Computed values

compound & space group & case & functional & result & experiment \\
\hline
Al4ZrC4 & P-3m1 & -2% uniaxial strain along [1-100] & r2SCAN & lattice constant a 3.295 Å; lattice constant c 22.05 Å; density 3.907 g/cm³; mean distance to the nearest neighbour 2.028 Å; shortest distance from Al to its first shell of neighbours 1.916 Å; longest distance from Al to its first shell of neighbours 2.189 Å & unstrained Al4ZrC4 (P-3m1): a = 3.325, c = 21.972 Å (X-ray powder diffraction) \\
tetragonal NbGeSb & P4/nmm, No. 129 & - & PBEsol & lattice constant a 3.698 Å; lattice constant c 8.192 Å; density 8.515 g/cm³; mean distance to the nearest neighbour 2.735 Å; shortest distance from Ge to its first shell of neighbours 2.615 Å; longest distance from Ge to its first shell of neighbours 2.731 Å & - \\
wurtzite CdSe & - & at a pressure of 2 GPa & LDA & lattice constant a 4.207 Å; lattice constant c 6.882 Å; density 6.026 g/cm³; mean distance to the nearest neighbour 2.577 Å; shortest distance from Se to its first shell of neighbours 2.577 Å; longest distance from Se to its first shell of neighbours 2.581 Å & CdSe (cadmoselite (β), P63mc) at ambient pressure: density 5.6 g/cm³; CdSe (wurtzite, P63mc) at ambient pressure: a = 4.3, c = 7.007 Å \\
orthorhombic ordered SrHf$_{0.5}$Ti$_{0.5}$O$_3$ & Pmm2, No. 25 & - & r2SCAN & lattice constant a 4.026 Å; lattice constant b 7.971 Å; lattice constant c 4.058 Å; density 6.345 g/cm³; mean distance to the nearest neighbour 2.103 Å & - \\
rhombohedral ordered LiTa$_{0.5}$Nb$_{0.5}$O$_3$ & R$\bar{3}$, No. 148 & - & PBE & lattice constant a 5.208 Å; lattice constant c 13.85 Å; density 5.875 g/cm³; mean distance to the nearest neighbour 1.998 Å & - \\
tetragonal BaCo$_2$As$_2$ & I4/mmm, No. 139 & under biaxial strain of +4.5% in the (001) plane & PBEsol & lattice constant a 3.993 Å; lattice constant c 12.04 Å; density 7.008 g/cm³; mean distance to the nearest neighbour 2.523 Å; shortest distance from Co to its first shell of neighbours 2.310 Å; longest distance from Co to its first shell of neighbours 2.310 Å & unstrained BaCo2As2 (I4/mmm): a = 3.954, c = 12.652 Å (powder X-ray diffraction) \\
Ga2Al2GeO8 & C2/m & -1% uniaxial strain along [001] & PBEsol & lattice constant a 11.92 Å; lattice constant b 2.955 Å; lattice constant c 9.194 Å; density 4.905 g/cm³; mean distance to the nearest neighbour 1.842 Å; shortest distance from Ga to its first shell of neighbours 1.817 Å & - \\
Y6ScGaN8 & P2/m & -2.4% biaxial strain in the (001) plane & PBEsol & lattice constant a 5.725 Å; lattice constant b 3.267 Å; lattice constant c 11.15 Å; density 6.129 g/cm³; mean distance to the nearest neighbour 2.309 Å; shortest distance from N to its first shell of neighbours 2.208 Å & - \\
rhombohedral Mn$_2$NiCu & R3m, No. 160 & - & r2SCAN & lattice constant a 2.463 Å; lattice constant c 24.43 Å; density 9.008 g/cm³; mean distance to the nearest neighbour 2.410 Å; shortest distance from Ni to its first shell of neighbours 2.463 Å; longest distance from Ni to its first shell of neighbours 2.514 Å & - \\
monoclinic YScAlN$_3$ & P2/c, No. 13 & at a pressure of 15 GPa & PBEsol & lattice constant a 7.593 Å; lattice constant b 6.199 Å; lattice constant c 5.403 Å; density 5.299 g/cm³; mean distance to the nearest neighbour 2.123 Å; shortest distance from Al to its first shell of neighbours 2.026 Å & - \\
L10-ordered MnGa & - & - & PBEsol & lattice constant a 2.687 Å; lattice constant c 3.579 Å; density 8.011 g/cm³; mean distance to the nearest neighbour 2.610 Å; shortest distance from Mn to its first shell of neighbours 2.610 Å; longest distance from Mn to its first shell of neighbours 2.687 Å & - \\
orthorhombic SiS$_2$ & - & under biaxial strain of +0.8% in the (001) plane & PBE+D3(BJ) & lattice constant a 5.450 Å; lattice constant b 9.640 Å; lattice constant c 5.526 Å; density 2.109 g/cm³; mean distance to the nearest neighbour 2.142 Å; shortest distance from Si to its first shell of neighbours 2.142 Å & SiS2 (Ibam): a = 5.564 Å (structure determination, on the paper's own axes); unstrained SiS2 (orthorhombic, Ibam): density 2.02 g/cm³ \\
InAl3P2As2 & Pmm2 & +1.6% uniaxial strain along [100] & r2SCAN & lattice constant a 4.069 Å; lattice constant b 4.017 Å; lattice constant c 11.28 Å; density 3.671 g/cm³; mean distance to the nearest neighbour 2.433 Å; shortest distance from As to its first shell of neighbours 2.444 Å & - \\
tetragonal Ba$_2$TiSnO$_6$ & P4/mmm, No. 123 & under biaxial strain of +1.5% in the (001) plane & PBEsol & lattice constant a 4.128 Å; lattice constant c 8.021 Å; density 6.525 g/cm³; mean distance to the nearest neighbour 2.178 Å; shortest distance from Ti to its first shell of neighbours 1.929 Å; longest distance from Ti to its first shell of neighbours 2.064 Å & - \\
trigonal ordered Cd$_{0.25}$Zn$_{0.75}$O & P3m1, No. 156 & +4.5% [0001] uniaxial strain & PBEsol & lattice constant a 3.238 Å; lattice constant c 11.36 Å; density 5.998 g/cm³; mean distance to the nearest neighbour 1.999 Å; shortest distance from O to its first shell of neighbours 1.956 Å; longest distance from O to its first shell of neighbours 2.219 Å & - \\
rhombohedral MnBi$_2$Se$_2$Te$_2$ & R3m, No. 160 & under biaxial strain of +1% in the (0001) plane & rev-vdW-DF2 & lattice constant a 4.237 Å; lattice constant c 39.15 Å; density 7.252 g/cm³; mean distance to the nearest neighbour 2.897 Å; shortest distance from Te to its first shell of neighbours 2.929 Å; longest distance from Te to its first shell of neighbours 3.255 Å & - \\
tetragonal Y$_2$Ti$_2$O$_5$S$_2$ & I4/mmm, No. 139 & at a pressure of 4 GPa & PBEsol & lattice constant a 3.727 Å; lattice constant c 22.45 Å; density 4.447 g/cm³; mean distance to the nearest neighbour 2.127 Å; shortest distance from O to its first shell of neighbours 1.789 Å; longest distance from O to its first shell of neighbours 1.922 Å & Y2Ti2O5S2 (I4/mmm) at ambient pressure: a = 3.77, c = 22.806 Å (powder diffraction) \\
monoclinic ordered Ge$_{0.5}$Sn$_{1.5}$SiN$_4$ & C2, No. 5 & under biaxial strain of +0.75% in the (001) plane & PBEsol & lattice constant a 9.834 Å; lattice constant b 7.192 Å; lattice constant c 6.810 Å; density 5.693 g/cm³; mean distance to the nearest neighbour 1.819 Å; shortest distance from Sn to its first shell of neighbours 2.017 Å & - \\
kesterite Cu2ZnSnSe4 & I-4 & - & PBE & lattice constant a 5.769 Å; lattice constant c 11.53 Å; density 5.426 g/cm³; mean distance to the nearest neighbour 2.468 Å; shortest distance from Se to its first shell of neighbours 2.436 Å; longest distance from Se to its first shell of neighbours 2.625 Å & a = 5.702, c = 11.352 Å (powder), density 5.67 g/cm³ \\
FeCo2PtAl8 & P4/mmm & at 4 GPa & PBEsol & lattice constant a 5.633 Å; lattice constant c 5.638 Å; density 5.426 g/cm³; mean distance to the nearest neighbour 2.424 Å; mean distance from the Pt site to its 8 nearest neighbours 2.518 Å & - \\
rhombohedral SrCu$_4$As$_2$ & R$\bar{3}$m, No. 166 & under biaxial strain of -2% in the (0001) plane & r2SCAN & lattice constant a 4.078 Å; lattice constant c 23.94 Å; density 7.104 g/cm³; mean distance to the nearest neighbour 2.523 Å; shortest distance from As to its first shell of neighbours 2.411 Å; longest distance from As to its first shell of neighbours 3.121 Å & unstrained SrCu4As2 (R-3m): a = 4.203, c = 23.452 Å (diffraction) \\
rhombohedral GaAlO$_3$ & R3m, No. 160 & -3% [1$\bar{1}$00] uniaxial strain & PBE+D3(BJ) & lattice constant a 2.960 Å; lattice constant c 20.08 Å; density 4.632 g/cm³; mean distance to the nearest neighbour 1.842 Å; shortest distance from Ga to its first shell of neighbours 1.831 Å; longest distance from Ga to its first shell of neighbours 1.840 Å & - \\
NaAgO & I4/mmm & started as I4/mmm & PBEsol & lattice constant a 9.360 Å; lattice constant c 4.638 Å; density 4.801 g/cm³; mean distance to the nearest neighbour 2.141 Å; shortest distance from Ag to another atom 2.044 Å & a = 9.52, c = 4.617 Å \\
beta-Nb$_2$N & - & - & LDA & lattice constant a 5.236 Å; lattice constant c 4.923 Å; density 8.516 g/cm³; mean distance to the nearest neighbour 2.135 Å; shortest distance from N to its first shell of neighbours 2.134 Å; longest distance from N to its first shell of neighbours 2.138 Å & a = 5.267, c = 4.987 Å; Nb2N (phase not stated): density 8.31 g/cm³ (X-ray) \\
tetragonal LaLuAl$_2$O$_6$ & I$\bar{4}$2m, No. 121 & under biaxial strain of +0.75% in the (001) plane & PBE & lattice constant a 5.333 Å; lattice constant c 7.521 Å; density 7.202 g/cm³; mean distance to the nearest neighbour 2.003 Å; shortest distance from Al to its first shell of neighbours 1.880 Å; longest distance from Al to its first shell of neighbours 1.937 Å & - \\
MnFe3Ge8 & C222 & -1% uniaxial strain along [010] & LDA & lattice constant a 4.863 Å; lattice constant b 8.056 Å; lattice constant c 8.163 Å; density 8.344 g/cm³; mean distance to the nearest neighbour 2.463 Å; shortest distance from Ge to its first shell of neighbours 2.471 Å & - \\
2H-WS2 & P63/mmc & -1.5% biaxial strain in the (0001) plane & rVV10 & lattice constant a 3.165 Å; lattice constant c 12.57 Å; density 7.551 g/cm³; mean distance to the nearest neighbour 2.430 Å; shortest distance from W to its first shell of neighbours 2.430 Å; longest distance from W to its first shell of neighbours 2.430 Å & unstrained WS2 (hexagonal 2H, P63/mmc): a = 3.153, c = 12.343 Å (powder, 300 K, X-ray PDF refinement); unstrained WS2 (tungstenite, P63/mmc): density 7.732 g/cm³ (calculated from X-ray cell) \\
face-centered cubic Au & - & - & LDA & lattice constant a 4.045 Å; density 19.77 g/cm³; mean distance to the nearest neighbour 2.860 Å & a = 4.078 Å (fcc, 298 K), density 19.28 g/cm³ (fcc) \\
orthorhombic MnMoO$_4$ & Cmmm, No. 65 & - & LDA & lattice constant a 6.385 Å; lattice constant b 6.554 Å; lattice constant c 2.783 Å; density 6.128 g/cm³; mean distance to the nearest neighbour 1.883 Å; shortest distance from Mo to its first shell of neighbours 1.923 Å & MnMoO4 (monoclinic, C2/m): density 4.05 g/cm³ (298 K) \\
monoclinic La$_2$Fe$_2$AlB$_2$ & C2/c, No. 15 & - & PBE & lattice constant a 16.12 Å; lattice constant b 5.936 Å; lattice constant c 10.14 Å; β of the conventional cell 112.7 ° & - \\
W4S5Se3 & Cm & +2% biaxial strain in the (100) plane & PBE+D3(BJ) & lattice constant a 25.24 Å; lattice constant b 3.264 Å; lattice constant c 5.651 Å; density 8.289 g/cm³; mean distance to the nearest neighbour 2.452 Å; shortest distance from W to its first shell of neighbours 2.419 Å & - \\
monoclinic Ta$_5$Nb & P2/m, No. 10 & under biaxial strain of +0.5% in the (001) plane & r2SCAN & lattice constant a 2.879 Å; lattice constant b 4.702 Å; lattice constant c 8.059 Å; density 15.19 g/cm³; mean distance to the nearest neighbour 2.841 Å; shortest distance from Nb to its first shell of neighbours 2.843 Å & - \\